Formula & Symmetry & Case & lab value & Method & Remark & Result \\
\hline
Mg4Te3S & Pmm2, #25 & - & - & r2SCAN+rVV10 & - & V/N 30.3 Å³ per atom \\
Cu6Sn5 & C2/c & (112) surface & - & r2SCAN & - & r²SCAN adsorption energy E_ads of molecularly adsorbed CO2 -0.09 eV \\
KClF4 & I4/mcm, #140 & - & - & HSE06 & - & computed band-gap energy 5.51 eV \\
ThHg3 (0001) surface & P63/mmc, #194 & - & - & r2SCAN & on (0001), with the saddle 0.15 eV below the gas & r2SCAN NH3(g) dissociative chemisorption barrier 0.00 eV \\
Ga2BiP & P-4m2 & - & - & r2SCAN+rVV10 & - & K_0 61 GPa \\
Ti5VRh6 & Immm & - & - & r2SCAN & - & K_0 205 GPa \\
K2AgP & Cmcm & - & - & r2SCAN+rVV10 & - & magnetic moment per atom 0.00 μB/atom \\
Ruddlesden-Popper Sr2TiO4 (001) surface & I4/mmm, #139 & - & - & band alignment (HSE06, as a correction to r2SCAN) & - & HSE06 conduction band offset relative to cubic SiC 3.12 eV; HSE06 hole injection barrier from cubic SiC -1.83 eV; HSE06 limiting barrier height for carriers from cubic SiC at the most stable facet -1.83 eV \\
Fe2CuGe2 & Pmma & (012) surface & - & r2SCAN & - & surface energy 1.58 J/m² \\
CsK2 & P63/mmc, #194 & - & volume 87.50 Å³/atom (diffraction) & r2SCAN+rVV10 & - & V/N 89.7 Å³ per atom \\
FeGaO4 (10-2) surface & P21/c, #14 & - & - & r2SCAN & - & surface energy 1.24 J/m² \\
Mg3Ni4Si4 & Immm & - & - & r2SCAN & - & V/N 13.8 Å³ per atom \\
Ba2Zr3Nb4O18 & P21/c, #14 & F_O center & - & the study of a defect in HSE06 (on r2SCAN's structures) & - & deepest defect level from the nearest band edge (HSE06) 0.75 eV; impurity donor depth below the bottom of the conduction band with the HSE06 hybrid functional 0.75 eV \\
TiVB4 (10-12) surface & P6/mmm, #191 & - & - & RPBE & - & hydrogen adsorption energy calculated with the RPBE functional -0.67 eV \\
PtSnTe & Pca21, #29 & - & - & r2SCAN+rVV10 & - & shear modulus G 62 GPa; E-modulus 157 GPa \\
Tm2PdAs & P21/m, #11 & - & - & r2SCAN & - & V/N 21.5 Å³ per atom \\
LiYSiO4 & Pnma, #62 & - & - & r2SCAN & - & mass per unit volume 3.73 g cm⁻³; energy above the lowest-energy combination of other phases 14 meV per atom; atomisation energy per atom 6.34 eV per atom \\
ZnGa8V7O24 & P-3m1, #164 & - & - & HSE06 & - & formation enthalpy -2.23 eV per atom \\
K3Cu3P2 & R-3m, #166 & - & volume 23.53 Å³/atom (diffraction) & r2SCAN+rVV10 & - & V/N 22.6 Å³ per atom \\
Ni3Si4 (110) surface & C2/m, #12 & - & - & r2SCAN & on (110), S next to Ni and Si, H to Si & dissociative chemisorption energy of H2S with fragments on neighbouring sites at the r²SCAN level -1.01 eV \\
Ti2Co7 (100) surface & Fmmm, #69 & - & - & r2SCAN & - & work function φ 4.36 eV \\
Ca7CoPt24O48 & Cmmm, #65 & - & - & r2SCAN & - & computed band-gap energy 0.32 eV \\
CsTmCdTe3 & Cmcm, #63 & - & volume 36.54 Å³/atom (293 K, diffraction) & HSE06 & - & V/N 38.0 Å³ per atom \\
Sc2C & P-3m1 & - & - & r2SCAN+rVV10 & - & K_0 84 GPa \\
atokite (Pd3Sn) & - & (110)-oriented surface & - & r2SCAN & - & work function φ 4.60 eV \\
Sr8HfTi7O24 & I4mm, #107 & - & - & r2SCAN & - & formation enthalpy -3.47 eV per atom \\
SrMg2Sb2 & P-3m1, #164 & - & - & r2SCAN & - & magnetic moment per atom 0.00 μB/atom \\
K2SnS2 & P21/c, #14 & - & - & HSE06 & - & computed minimum direct energy gap 1.90 eV \\
MgAs2O6 & P-31m, #162 & - & - & HSE06 & - & computed band-gap energy 5.29 eV \\
Mg2TaIr3 & P-3m1, #164 & - & - & r2SCAN & - & mass per unit volume 14.75 g cm⁻³; energy above the lowest-energy combination of other phases -19 meV per atom; atomisation energy per atom 6.11 eV per atom \\
α-BaZr(PO4)2 & C2/m, #12 & - & - & r2SCAN+rVV10 & - & shear modulus G 37 GPa; E-modulus 93 GPa \\
Zn8GaTi7F48 & R-3 & - & - & r2SCAN0 & the magnetic order is undecided & maximum local magnetic moment 0.14 μB; μ_0M_s 0.01 T \\